Ra2FeTaO6 [Fm-3m] was studied in DFT (r2SCAN) (remark: not the ground state), where its unit-cell edge length a equals 8.224 Å.

In the lab, ZnSnSb2 (I-42d) shows a = 6.284, c = 12.556 Å (295 K, powder XRD). Within DFT (r2SCAN), ZnSnSb2 [I-42d] is found to have a unit-cell edge length a of 6.312 Å and a c of 12.67 Å.

Ge substituting for In (site 1 of 2) in TaPt12In3 [P4/mmm] (1 in 6) was studied in DFT (r2SCAN), where its unit-cell edge length a equals 3.998 Å, its c equals 15.93 Å, its mean dopant–neighbour distance over the 12 closest atoms equals 2.798 Å and its volume change per atom equals -0.746 %.

Within DFT (r2SCAN), Y4Hf2As5P [Cm] is found to have a unit-cell edge length a of 20.79 Å, a cell parameter along the b axis of 3.975 Å, a c of 6.884 Å, a ρ_calc of 6.917 g cm⁻³, a mean NN distance of 2.776 Å and a conventional unit cell angle β of 109.3 degrees.

A manganese-on-copper substitution (Mn_Cu) in CuAsSe2 [Pnma] (25% Mn) was studied in r²SCAN+D3(BJ), where its unit-cell edge length a equals 6.156 Å, its cell parameter along the b axis equals 3.979 Å, its c equals 14.69 Å, its mean dopant–neighbour distance over the 4 closest atoms equals 2.503 Å and its volume change per atom equals 3.872 %.

K4Ta3NbO12 [R-3m] was studied in DFT (r2SCAN), where its unit-cell edge length a equals 5.645 Å and its c equals 27.66 Å.

A thallium-on-gallium substitution (Tl_Ga) in chalcopyrite CuGaSe2 [I-42d] (1 in 8) was studied in DFT (r2SCAN), where its unit-cell edge length a equals 5.641 Å, its c equals 11.20 Å, its mean dopant–neighbour distance over the 4 closest atoms equals 2.661 Å and its volume change per atom equals 2.119 %.

Ge8SSe2Te5 [P1] was studied in DFT (PBEsol), where its unit-cell edge length a equals 4.164 Å, its cell parameter along the b axis equals 7.024 Å and its c equals 14.12 Å.